Mg3HgTe4 in Amm2, +2% strain along the [001] axis, no transverse cell relaxation / LDA / calculated min. direct gap: 1.083 eV
Al2Sc3N5 in R-3m, (0001) in-plane biaxial strain of +3%, no out-of-plane cell relaxation / GW (G₀W₀@r²SCAN) / calculated min. direct gap: 2.972 eV
InCa2KCl6 in R3 / LDA / calculated min. direct gap: 3.359 eV
ZrRuTe in F-43m / HSE06 / calculated min. direct gap: 1.905 eV
PbGa2Br6 in R3, (0001)-plane biaxial strain: -4.5% / r²SCANh / calculated min. direct gap: 3.750 eV
ZnMg4S2Se3 in Imm2, (001)-plane biaxial strain: +1.5% / HSE06 / calculated min. direct gap: 3.578 eV
AlBN2 in R3m, at 10 GPa / HSE06 / calculated min. direct gap: 5.196 eV
TlAlPAs in R3m / HSE06 / calculated min. direct gap: 0.713 eV / hole effective mass (harmonic mean over directions): 0.126 m₀
Nb2MgS6 in C2/m, at the lattice parameters of MgV2S6 / B1WC / calculated min. direct gap: 2.226 eV
beta-cristobalite SiO2 in I-42d, (100)-plane biaxial strain: +4.5% / DD-RSH-CAM / calculated min. direct gap: 10.69 eV [expt.: unstrained SiO2 (P42/mnm): optical gap = 8.75 eV (single crystal, 290 K, optical absorption threshold)]
Zn3Cd2Se5 in R3m / r²SCANh / calculated min. direct gap: 1.804 eV
MgZn2O3 in P-3m1 / PBEsol+D3(BJ) / calculated min. direct gap: 2.112 eV [expt.: MgZn2O3 (alloy, P63mc): band gap = 3.99 eV (film, optical transmission)]
AlZn2NaS4 in I-42m / mBJ / calculated min. direct gap: 4.091 eV
Li3ClI2 in Imm2, -0.75% biaxial strain in the (001) plane / mTASK / calculated min. direct gap: 7.618 eV
TiAgNaRb2Se4 in C222, at a pressure of 2 GPa / r²SCAN50 / calculated min. direct gap: 4.731 eV
Al4NAs2Sb in I-42m, at 0.5 GPa / HSE06 / calculated min. direct gap: 1.702 eV
Zr2SiGeO8 in I-4m2 / HSE06 / calculated min. direct gap: 6.720 eV
Zn2Cd3STe4 in Cm, (010)-plane biaxial strain: -3.6% / LDA / calculated min. direct gap: 0.595 eV
chalcostibite CuSbS2, (001)-plane biaxial strain: -1.5% / HSE06 / calculated min. direct gap: 1.753 eV [expt.: unstrained CuSbS2 (Pnma): smallest direct gap = 1.6 eV (300 K, optical absorption)]
Tl2Ga2In3P7 in R3m / HSE06 / calculated min. direct gap: 0.733 eV / hole effective mass (harmonic mean over directions): 0.152 m₀
CuPt-ordered AlInP2, at a pressure of 1.5 GPa / RS-DDH / calculated min. direct gap: 2.381 eV [expt.: In0.5Al0.5P (zincblende random alloy, F-43m): smallest direct gap = 2.6 eV (film, low-temperature optical absorption)]
Al7As2Sb5 in R3m / optB86b-vdW / calculated min. direct gap: 0.387 eV
F in R-3m, at a pressure of 1.5 GPa / rVV10 / calculated min. direct gap: 1.599 eV
CdNaCsTe2 in I-4m2 / PBEsol / calculated min. direct gap: 1.123 eV
smithsonite (ZnCO3) in R-3c, -3% biaxial strain in the (11-20) plane, other dimensions held / HSE06 / calculated min. direct gap: 6.872 eV
SnGeO4 in I-4m2, (001)-plane biaxial strain: +2% / r²SCAN0 / calculated min. direct gap: 4.821 eV
Na2RbP in Fm-3m / HSE06 / calculated min. direct gap: 1.581 eV
BaMgOPo in P63mc, +2% biaxial strain in the (0001) plane / HISS+SOC / calculated min. direct gap: 2.147 eV / strain energy per atom: 5.995 meV atom⁻¹ / avg. in-plane stress (+ = tension): 1.650 GPa
Mo2AlRbO8 in P-3m1 / PBEsol / calculated min. direct gap: 3.968 eV
Pb5SSe3Te in R3m / LDA / calculated min. direct gap: 0.336 eV
Al3In2N5 in R-3m, at a pressure of 5 GPa / HSE06 / calculated min. direct gap: 3.829 eV
CaLi2Na2P2 in R-3m, -0.8% axial strain in the [1-100] direction / PBEsol / calculated min. direct gap: 1.295 eV